DFT results

At the r²SCAN level, CoPTe in P2$_1$3 shows a heat of formation of -0.3 eV per atom.

According to HSE06, substitutional lead on the indium site (site 2 of 3) in In$_3$Al$_2$N$_3$P$_2$ in Cm (1 in 9) has a calculated maximum bandgap in the neighbourhood of the Fermi energy of 0.381 eV and a calculated electronic gap between occupied and empty levels of 0.000 eV.

According to r2SCAN+D3(BJ), P substituting for O (site 1 of 4) in Hf3SnO8 in P2 (1 in 16) (remark: doubtful: it includes the strain energy of another functional's geometry) has a ΔE$_{sub}$ of 9.1 eV.

According to LDA, substitutional nitrogen on the oxygen site (next to 2 Ge and 1 Ti) in TiGeO$_4$ in Pmc2$_1$ (1 in 16) (remark: doubtful: it includes the strain energy of another functional's geometry) has a ΔE$_{sub}$ of 5.1 eV.

At the r2SCAN+D3(BJ) level, a sheet of TiBi in P4/nmm (3 layers) shows a mean nearest-neighbour distance of 2.894 Å, a geometric thickness (center to center of the outermost atoms) of 20.31 Å and a mean interlayer distance of 7.859 Å.

According to PBEsol, NbRhPtCu in I$\bar{4}$m2 has a frequency of the lowest Γ-point optical mode (negative values denote imaginary frequencies) of 147.7 cm-1.

According to PBEsol, Rb$_2$TeCl$_4$I$_2$ in I4/m has a hole eff. mass (directional harmonic avg.) of 1.284 m_e, an isotropic shear modulus μ (Hill approximation) of 4.56 GPa, a polycrystalline Young's modulus (Hill) of 11.84 GPa, a second-order elastic constant C$_{11}$ of 16.12 GPa, a second-order elastic constant C$_{12}$ of 4.19 GPa and a second-order elastic constant C$_{13}$ of 7.84 GPa.

According to MACE-MPA-0 (machine-learned potential), Ni2Co3RuSi4 in P2/m has an isotropic shear modulus μ (Hill approximation) of 76.77 GPa, a polycrystalline Young's modulus (Hill) of 204.6 GPa, an ω$_{max}$(Γ) of the simulation cell of 415.4 cm-1, a ν (Hill average) of 0.332, a longitudinal acoustic velocity (polycrystalline average) of 6.667 km s⁻¹ and a polycrystalline transverse sound velocity of 3.341 km s⁻¹.

According to PBEsol, the (100) surface of AgGaS2 in Pmn21 (7.8 Å film) has an ionization potential (IP) of 5.9 eV.

According to r²SCAN, substitutional palladium on the gold site (site 3 of 3) in La$_2$Au$_4$CuGa$_3$ in P$\bar{4}$m2 (12.5% Pd) has an a-axis lattice constant of 4.475 Å, a cell length c of 10.21 Å, a mean distance between the dopant and its 5 nearest neighbours of 2.500 Å and a relative change in mean atomic volume of -0.591 %.

At the rVV10 level, a neutral missing sulfur atom (site 2 of 4) in TaW$_2$S$_4$Se$_2$ in Cm (27-atom cell) shows an electronic DOS in a window of about ±0.4 eV centered on the Fermi energy of 0.374 states/eV per atom.

According to rVV10, PdZrWSe$_6$ in Cm has a bulk modulus K of 42 GPa.

According to HISS, the (010) surface of SrSn5Te6 in C2/m (13.5 Å film) has a CBM depth below vacuum of 4.2 eV.

At the PET-MAD-S 1.6 (machine-learned potential) level, Nb$_8$Au in I4/mmm shows a bulk modulus K of 141 GPa.

According to r²SCAN, a neutral missing phosphorus atom (site 1 of 2) in ordered AlP$_{0.5}$As$_{0.25}$Sb$_{0.25}$ in I$\bar{4}$ (40-atom cell) has a mean outward relaxation of the nearest neighbours around the defect of -0.190 Å and a largest displacement magnitude among host-lattice atoms of 0.381 Å.

At the HSE06 level, Cd$_2$SnO$_4$ in Pbam shows a calculated maximum bandgap in the neighbourhood of the Fermi energy of 2.086 eV and a calculated electronic gap between occupied and empty levels of 2.086 eV.

According to r²SCAN, neutral antisite barium on the gallium sublattice in Ba$_2$GaAl$_4$Si$_3$ in P$\bar{4}$m2 (40-atom cell, from the pure elements) (remark: doubtful) has a ΔE$_f$ of 3.6 eV.

At the vdW-DF-cx level, PtAg$_3$ in Pm$\bar{3}$m shows an electronic DOS in a window of about ±0.4 eV centered on the Fermi energy of 0.340 states/eV per atom.

At the HISS+SOC level, the (11$\bar{2}$0) facet of SrSnTeO$_6$ in P312 (5.3 Å film) shows an ionization potential (IP) of 8.0 eV.

According to BEEF-vdW, neutral antisite ruthenium on the copper sublattice in NbRu$_2$Cu in P4/mmm (32-atom cell, from the pure elements) (remark: doubtful: it includes the strain energy of another functional's geometry) has a ΔE$_f$ of -0.3 eV.

According to r2SCAN+SOC, the (10$\bar{1}$0) facet of MoPt$_5$ in P$\bar{6}$2m (8.3 Å film) has an electronic DOS in a window of about ±0.2 eV centered on the Fermi energy of 1.061 states/eV per atom.

At the HSE06 level, the (100) facet of LaNiAs$_2$ in P4/nmm (5.9 Å film) shows a calculated band gap of 0.0 eV.

At the optB88-vdW level, the (100) surface of Bi2Se2Te in Immm (10.6 Å film) shows a CBM depth below vacuum of 4.7 eV.

According to PBEsol, Y$_2$FeIr$_4$P$_3$ in P$\bar{4}$m2 has an electronic DOS in a window of about ±0.4 eV centered on the Fermi energy of 0.382 states/eV per atom, a spin polarization ratio near the Fermi energy of 7.87 % and a maximum local spin moment of 2.242 μB.

At the LDA level, the (001) surface of RuRh2 in I4/mmm (5.7 Å film) shows a work function φ of 5.1 eV.

According to PBEsol, IrSn in Cmcm has a V/N of 19 Å3/atom. When IrSn (P63/mmc) is measured, the volume is 19.05 Å³/atom (diffraction).

According to vdW-DF2, Ti2TaMo6 in C2/m (remark: doubtful: it includes the strain energy of another functional's geometry) has a heat of formation of 0.0 eV per atom.

According to r²SCAN, ScHfPd6 in P4/mmm (remark: doubtful) has an electronic DOS in a window of about ±0.4 eV centered on the Fermi energy of 0.304 states/eV per atom.

At the HSE12s level, AgAlO2 in I-42d shows a calculated maximum bandgap in the neighbourhood of the Fermi energy of 2.670 eV and a calculated electronic gap between occupied and empty levels of 2.670 eV. As measured, AgAlO2 (Pna21) has a band gap of 2.8 eV (powder).

At the r²SCAN level, BiSbV2O8 in I-4 shows a V/N of 12 Å3/atom.

At the r2SCAN+rVV10 level, P substituting for Mo in MoO3-II in P21/m (12.5% P) shows a total spin magnetic moment of the cell of 1 μB and a maximum local spin moment of 0.610 μB.

According to PBEsol, YZnAsO in R-3m has a bulk modulus K of 99 GPa.